DFT results

We ran an optimally tuned hybrid with spin-orbit coupling on tetragonal Tl6SeI4 (P4/mnc) (on the r2SCAN+rVV10 structure) and found that its calculated band gap is 1.91 eV. In the lab, it shows a band gap of 1.86 eV (single crystal, indirect). When orthorhombic potassium niobium oxide KNb3O8 (Cmcm) is calculated with BEEF-vdW, the energy of formation is -2.65 eV/atom. We ran AM05 on L21 AlHfPd2 and found that its volume is 16.0 Å³/atom. When alpha-As2Te3 (C2/m) is calculated with vdW-DF3-opt2, the isotropic shear modulus is 22.0 GPa, the isotropic Young's modulus is 53.5 GPa, the isotropic Poisson's ratio is 0.218, the elastic constant C11 is 50.3 GPa, the elastic constant C12 is 10.2 GPa and the elastic constant C13 is 12.7 GPa. When tetragonal CsO2 (I4/mmm) is calculated with PBE, the net moment is 0.33 μB/atom. We ran LDA on cubic MnGa4 intermetallic (Im-3m) and found that its spin moment of Mn is 0.79 μB. When MnGa4 (Im-3m) is measured, the ordered moment is 0.8 μB (cubic PtHg4 type, for Mn, 1.5 K, neutron powder diffraction). When A15 GaCr3 is calculated with PBE, the volume is 12.1 Å³/atom. Measurements on it find a volume of 12.58 Å³/atom (diffraction). We ran HSE06+D3 on Cu3Au-type Rh3Hf and found that its Debye temperature is 454 K. In experiments on it, the Debye temperature is 400 K (Cu3Au type, calorimetric, annealed 3 h at 1700 °C, low-temperature specific heat). We ran G0W0@r2SCAN on monoclinic SbTeI (C2/m) (on the r2SCAN+rVV10 structure) and found that its calculated band gap is 1.40 eV. Experimentally, SbTeI (phase not stated) has an optical gap of 1.25 eV (along c, E parallel to c). We ran PBE on double perovskite NbInCa2O6 and found that its lattice constant a is 5.558 Å, its lattice constant b is 5.769 Å, its lattice constant c is 9.747 Å and its cell angle β is 124.90 degrees. We ran r2SCANh on orthorhombic Ag2NbS8P2 (Pnma) and found that its energy of formation is -0.52 eV/atom. We ran PBEsol with ACBN0's U's on monoclinic Nb3Se5Cl7 (P2_1/m) (on the r2SCAN+rVV10 structure) and found that its calculated band gap is 0.92 eV. In the lab, it shows a band gap of 1.49 eV (monoclinic, 300 K). When cubic calcium boride CaB6 (Pm-3m) is calculated with rev-vdW-DF2, the lattice constant a is 4.131 Å. Measurements on CaB6 (Pm-3m) find a = 4.154 Å (cubic). We ran optB88-vdW on orthorhombic VAu2 intermetallic (Cmcm) (remark: in its own antiferromagnetic order) and found that its net moment is 0.00 μB/atom. When orthorhombic KH3Se2O6 (Pbcn) is calculated with SCAN, the lattice constant a is 16.023 Å, the lattice constant b is 6.171 Å and the lattice constant c is 6.312 Å. When ZnMn2O4 (I41/amd) is calculated with PBE0 (remark: the highest polar mode's), the TO phonon at Γ is 625 cm⁻¹. When orthorhombic lutetium nickel carbide LuNiC2 (Amm2) is calculated with r2SCAN+D4, the volume is 11.3 Å³/atom. We ran revPBE on layered perovskite Nb2Sr2O7 (Cmc2_1) and found that its energy of formation is -2.78 eV/atom. We ran r²SCAN on orthorhombic FeGdO3 and found that its lattice constant a is 5.615 Å, its lattice constant b is 7.656 Å and its lattice constant c is 5.334 Å. Measurements on it find a = 5.596, b = 7.656, c = 5.335 Å (powder XRD, on the paper's own axes). We ran LAK on rhombohedral Sn2Na3ClF6 (R-3c) and found that its energy of formation is -2.68 eV/atom. When cubic Ag3PO4 (P-43n) is calculated with r2SCANh, the volume is 13.6 Å³/atom. Measurements on it find a volume of 13.68 Å³/atom (diffraction). When monoclinic calcium vanadium oxide CaV2O6 (C2/m) is calculated with r2SCAN+rVV10, the calculated least direct gap is 3.16 eV. When KLuW2O8 (C2/c) is calculated with r2SCAN+D4, the longitudinal speed of sound is 4.62 km/s, the transverse speed of sound is 2.33 km/s and the Debye temperature is 326 K. Experimentally, it has a Debye temperature of 303 K (calorimetric, T^3 term of the low-temperature heat capacity). When monoclinic MnCoNiLi3O6 (C2) is calculated with r2SCAN+rVV10, the cohesive energy is 4.88 eV per atom. We ran r2SCAN+D4 on TiNiSb (F-43m) and found that its volume is 17.1 Å³/atom. In experiments on TiNiSb (F-43m), the volume is 16.87 Å³/atom (diffraction). We ran rev-vdW-DF2 on Cr7C3 (Pnma) and found that its spin moment of Cr is 0.00 μB. When tetragonal MoCdTeO6 (P-42_1m) (on the r2SCAN+rVV10 structure) is calculated with r2SCAN0, the calculated band gap is 5.27 eV. Measurements on MoCdTeO6 (P-421m) find a band gap of 3.59 eV (tetragonal). We ran r2SCAN0 on lillianite Bi2Pb3S6 (remark: it relaxed far from the starting structure) and found that its calculated least direct gap is 2.00 eV. When CsNO3 (P31) is calculated with HSE06+D3, the calculated least direct gap is 5.60 eV. When trigonal strontium cadmium antimonide SrCd2Sb2 (P-3m1) is calculated with HSEsol, the calculated least direct gap is 0.64 eV. We ran rVV10 on laurite (RuS2) and found that its energy of formation is -0.59 eV/atom. When it is measured, the formation enthalpy is -49.2 kcal/mol (298 K). We ran vdW-DF2 on AlGdO3 perovskite (Pnma) and found that its elastic constant C33 is 336 GPa, its elastic constant C44 is 127 GPa and its elastic constant C66 is 141 GPa.